Calculated properties

We ran r2SCAN+rVV10 on NiPt₃Si₄ [Pmc2₁] (biaxially strained by +1.5% in the (001) plane) and found that its density of states within about 0.4 eV of the Fermi energy is 0.279 states/eV per atom. We ran DFT-LDA on Sn₃HfS₂Se₆ [P3m1] (biaxially strained by +0.8% in the (0001) plane) and found that its directional harmonic mean hole mass ⟨1/mh*⟩⁻¹ is 0.554 m0, its energy difference ΔE with respect to the unstrained lattice is 1.189 meV per atom and its average in-plane stress (tensile positive) is 1.009 GPa. As measured, PbTe (Fm-3m) has a volume of 33.36 Å³/atom (120 K, diffraction). When rock-salt PbTe [Fm-3m] is calculated with DFT (PBEsol), the atomic volume is 33.4 Å³ per atom. We ran r2SCAN+rVV10 on Bi₃Se₄ [R-3m] (uniaxial [1-100] strain of +1.6%, laterally clamped) (remark: doubtful) and found that its energy difference ΔE with respect to the unstrained lattice is 1.243 meV per atom. Experimentally, KCl (Fm-3m) has a volume of 31.08 Å³/atom (298 K, diffraction). When rock-salt potassium chloride [Fm-3m] is calculated with r2SCAN+rVV10, the atomic volume is 30.3 Å³ per atom. When Mo4S7Se [Cm] (+0.5% uniaxial strain along [010]) is calculated with r2SCAN+D3(BJ), the lattice parameter a is 25.44 Å, the b-axis length is 3.201 Å, the c-axis length is 5.507 Å, the volumetric mass density is 5.212 g/cm3, the nearest-neighbor distance averaged over all atoms is 2.409 Å and the shortest bond length from S to its first coordination sphere is 2.390 Å. We ran SevenNet-l3i5 (machine-learned potential) on CaAsO3 [Fm-3m] and found that its atomic volume is 12.0 Å³ per atom. We ran MACE-MPA-0 (machine-learned potential) on NiZn [R-3m] (started as CuPt type) and found that its relative energy E_rel vs. the CsCl-type polymorph is 100.0 meV per atom. When Al₄Ni₃Pt [R3] (uniaxial strain ε = -1% along [0001]) is calculated with PET-OMAD-S (machine-learned potential), the energy difference ΔE with respect to the unstrained lattice is 0.743 meV per atom and the applied uniaxial stress (σ > 0 for tension) is -1.858 GPa. We ran HSE06@PBE on TaSbO₅ [P2/m] and found that its calculated minimum direct energy gap is 2.853 eV. When SrFe4Sb12 [Im-3] is calculated with DFT (PBE), the magnetic moment per atom is 0.12 μB per atom. When Hf2S3Se [P3m1] is calculated with PBE+D3(BJ) (remark: doubtful), the atomic volume is 22.3 Å³ per atom.